Within rVV10, orthorhombic PtMo3Te8 (Pmm2) (remark: without LO-TO splitting) is found to have a highest optical phonon frequency at Γ of 264 1/cm. Within r²SCAN, tetragonal TiTaRu2 (P4/mmm) (external pressure of 8 GPa) (remark: without LO-TO splitting) is found to have a highest optical phonon frequency at Γ of 289 1/cm. cubic Mn3Ni5 (Im-3m) was studied in MEAM (force field) (remark: without LO-TO splitting), where its highest optical phonon frequency at Γ equals 316 1/cm. cubic Ba2ZrSnO6 (Fm-3m) (shear strain of +1.2% between the [001] and [110] directions) was studied in r²SCAN (remark: without LO-TO splitting), where its highest optical phonon frequency at Γ equals 776 1/cm. rhombohedral CdZnS2 (R3m) was studied in Stillinger-Weber (force field) (remark: without LO-TO splitting), where its highest optical phonon frequency at Γ equals 449 1/cm. rhombohedral Sn3Si5 (R3m) was studied in PET-OMat-S (machine-learned potential) (remark: without LO-TO splitting), where its highest optical phonon frequency at Γ equals 449 1/cm. wurtzite BeSe was studied in GGA-PBEsol (remark: without LO-TO splitting), where its highest optical phonon frequency at Γ equals 563 1/cm. As measured, BeSe (F-43m) has a highest zone-centre phonon of 501 cm⁻¹ (film, Raman scattering). Within GGA-PBE, rock-salt RbCl (remark: without LO-TO splitting) is found to have a highest optical phonon frequency at Γ of 102 1/cm. In the lab, RbCl (Fm-3m) shows a highest zone-centre phonon of 118 cm⁻¹ (film, far-infrared transmission). Within r²SCAN, alpha-cristobalite-like CO2 (P41212) (remark: without LO-TO splitting) is found to have a highest optical phonon frequency at Γ of 1265 1/cm. In the lab, CO2 (alpha-CO2 (cubic), Pa-3) shows a highest zone-centre phonon of 2344 cm⁻¹ (film, 65 K, infrared transmission spectroscopy). NiCu2Al3 (Fmm2) was studied in EAM (force field) (remark: doubtful: it relaxed to a cell whose proportions differ from the given one's by over 8%; without LO-TO splitting), where its highest optical phonon frequency at Γ equals 316 1/cm. SrZnHf2O6 (P4/mmm) was studied in MACE-MPA-0 (machine-learned potential) (remark: without LO-TO splitting), where its highest optical phonon frequency at Γ equals 794 1/cm. Within GGA-PBE, monoclinic BaNaAgSnSe4 (C2) (external pressure of 1 GPa) (remark: without LO-TO splitting) is found to have a highest optical phonon frequency at Γ of 226 1/cm. Within CHGNet 0.3.0 (machine-learned potential), diamond cubic Si (Fd-3m) (remark: without LO-TO splitting) is found to have a highest optical phonon frequency at Γ of 381 1/cm. As measured, it has a highest zone-centre phonon of 520 cm⁻¹ (diamond cubic, single crystal, micro-Raman). Within PET-MAD-S 1.6 (machine-learned potential), CdMg3S4 (P3m1) (remark: without LO-TO splitting) is found to have a highest optical phonon frequency at Γ of 394 1/cm. Within GFN1-xTB (tight binding), monoclinic Bi3SbSeTe5 (Cm) (remark: without LO-TO splitting) is found to have a highest optical phonon frequency at Γ of 194 1/cm. Zr2N2O (I4/mmm) was studied in r²SCAN (remark: without LO-TO splitting), where its highest optical phonon frequency at Γ equals 760 1/cm. Within PBE+D3(BJ), cubic CdCl2 (Fm-3m) (remark: without LO-TO splitting) is found to have a highest optical phonon frequency at Γ of 200 1/cm. ScCu2InO4 (P-3m1) (+2% biaxial strain in the (0001) plane, other dimensions held) was studied in MACE-MPA-0 (machine-learned potential) (remark: without LO-TO splitting), where its highest optical phonon frequency at Γ equals 654 1/cm. Within PBE+D3(BJ), rhombohedral BiSbSTe2 (R3m) (biaxially strained by -1% in the (0001) plane) (remark: without LO-TO splitting) is found to have a highest optical phonon frequency at Γ of 209 1/cm. Within PBE+D3(BJ), monoclinic SnPtS4 (P2/m) (biaxially strained by -1.5% in the (001) plane) (remark: without LO-TO splitting) is found to have a highest optical phonon frequency at Γ of 336 1/cm. Within MACE-MPA-0 (machine-learned potential), monoclinic Ge3Sb2Se3Te3 (C2/m) (remark: without LO-TO splitting) is found to have a highest optical phonon frequency at Γ of 148 1/cm. hexagonal MoP (P6_3/mmc) (under biaxial strain of +3% in the (0001) plane, other dimensions fixed) was studied in SevenNet-l3i5 (machine-learned potential) (remark: without LO-TO splitting), where its highest optical phonon frequency at Γ equals 347 1/cm. As measured, unstrained MoP (P-6m2) has a highest zone-centre phonon of 409 cm⁻¹ (single crystal, Raman at room temperature). Within r²SCAN, cubic SiGe7 (P-43m) (biaxially strained by -1% in the (110) plane) (remark: without LO-TO splitting) is found to have a highest optical phonon frequency at Γ of 399 1/cm. Within LDA, a 2D sheet of SnSb2Te4 (remark: without LO-TO splitting) is found to have a highest optical phonon frequency at Γ of 174 1/cm.